Volume: theory against experiment

Ca6Si3O11(OH)2 (P-1)
- calculated, DFT (r2SCAN): 12.39 Å³/atom
- experiment: 12.45 Å³/atom (diffraction)

K3PS4 (Pnma)
- calculated, DFT (r2SCAN): 27.2 Å³/atom
- calculated, r2SCAN+rVV10: 26.33 Å³/atom
- experiment: 26.93 Å³/atom (diffraction)

CsNdTe2 (R-3m)
- calculated, r2SCAN+rVV10: 41.11 Å³/atom
- calculated, hybrid DFT (HSE06): 42.04 Å³/atom
- calculated, DFT (r2SCAN): 42.14 Å³/atom
- calculated, DFT (PBE): 42.4 Å³/atom
- calculated, DFT (PBEsol): 40.05 Å³/atom
- calculated, vdW-DF-cx: 40.25 Å³/atom
- calculated, MACE-MPA-0 (machine-learned potential): 42.85 Å³/atom
- experiment: 40.78 Å³/atom (diffraction)

SrAgP (P63/mmc)
- calculated, hybrid DFT (HSE06): 23.41 Å³/atom
- calculated, PBEsol+D3(BJ): 21.42 Å³/atom
- calculated, optB88-vdW: 23.7 Å³/atom
- calculated, DFT (PBE): 23.71 Å³/atom
- calculated, DFT-LDA: 21.83 Å³/atom
- calculated, DFT (r2SCAN): 23.32 Å³/atom
- calculated, TM: 22.69 Å³/atom
- calculated, DFT (PBEsol): 22.51 Å³/atom
- experiment: 23.09 Å³/atom (diffraction)

NASICON-type CsZr2(PO4)3
- calculated, DFT (r2SCAN): 14.95 Å³/atom
- calculated, r2SCAN+rVV10: 14.81 Å³/atom
- experiment: 14.69 Å³/atom (diffraction)

o'-P2O5 (Pnma)
- calculated, r2SCAN+rVV10: 11.32 Å³/atom
- calculated, DFT (r2SCAN): 11.73 Å³/atom
- experiment: 11.69 Å³/atom (diffraction)
- experiment: 11.50 Å³/atom (233 K, diffraction)

Tutton salt Tl2Cu(SO4)2·6H2O
- calculated, r2SCAN+U: 10.9 Å³/atom
- calculated, DFT (r2SCAN): 10.91 Å³/atom
- experiment: 11.10 Å³/atom (diffraction)

BiB2O4F (P32)
- calculated, hybrid DFT (HSE06): 10.64 Å³/atom
- calculated, DFT (r2SCAN): 10.55 Å³/atom
- experiment: 10.52 Å³/atom (diffraction)

RbNdTe2 (R-3m)
- calculated, DFT (r2SCAN): 39.85 Å³/atom
- calculated, MACE-MPA-0 (machine-learned potential): 40.5 Å³/atom
- calculated, DFT (PBE): 40.17 Å³/atom
- calculated, r2SCAN+rVV10: 38.85 Å³/atom
- calculated, SevenNet-l3i5 (machine-learned potential): 40.35 Å³/atom
- calculated, DFT (PBEsol): 37.99 Å³/atom
- experiment: 38.70 Å³/atom (diffraction)

CaC5H2O4N2·H2O (P21/c)
- calculated, DFT (r2SCAN): 9.77 Å³/atom
- calculated, r2SCAN+rVV10: 9.51 Å³/atom
- experiment: 9.88 Å³/atom (295 K, diffraction)

SrCuSn2 (Cmcm)
- calculated, r2SCAN+rVV10: 25.05 Å³/atom
- calculated, DFT (PBE): 26.13 Å³/atom
- calculated, DFT (r2SCAN): 25.47 Å³/atom
- calculated, DFT (PBEsol): 24.7 Å³/atom
- calculated, PET-OMat-S (machine-learned potential): 26.09 Å³/atom
- experiment: 25.24 Å³/atom (diffraction)

NdCuSi (P63/mmc)
- calculated, DFT (PBEsol): 19.5 Å³/atom
- calculated, DFT (PBE): 20.42 Å³/atom
- calculated, DFT (r2SCAN): 20.29 Å³/atom
- calculated, hybrid DFT (HSE06): 20.23 Å³/atom
- calculated, HISS: 20.21 Å³/atom
- calculated, MACE-MPA-0 (machine-learned potential): 20.36 Å³/atom
- calculated, PBEsol+U: 19.55 Å³/atom
- calculated, PBEsol+U+D3(BJ): 18.76 Å³/atom
- experiment: 20.01 Å³/atom (diffraction)

erbium gallium garnet (Er3Ga5O12)
- calculated, DFT (r2SCAN): 11.36 Å³/atom
- calculated, HSE06+D3: 11.13 Å³/atom
- experiment: 11.50 Å³/atom (diffraction)

CuC6N2H16Br4 (P-1)
- calculated, r2SCAN+rVV10: 11.38 Å³/atom
- experiment: 11.95 Å³/atom (293 K, diffraction)

CaAlSiO4F (C2/c)
- calculated, DFT (r2SCAN): 10.76 Å³/atom
- calculated, r2SCANh: 10.69 Å³/atom
- calculated, SevenNet-l3i5 (machine-learned potential): 11.13 Å³/atom
- calculated, PBE0: 10.8 Å³/atom
- calculated, mBEEF: 10.93 Å³/atom
- calculated, r2SCAN+D3(BJ)-ATM: 10.68 Å³/atom
- calculated, DFT (PBEsol): 10.78 Å³/atom
- calculated, hybrid DFT (HSE06): 10.81 Å³/atom
- experiment: 10.75 Å³/atom (diffraction)

garnet-type Mn3Cr2Ge3O12
- calculated, r2SCAN+U: 10.93 Å³/atom
- experiment: 10.80 Å³/atom (293 K, diffraction)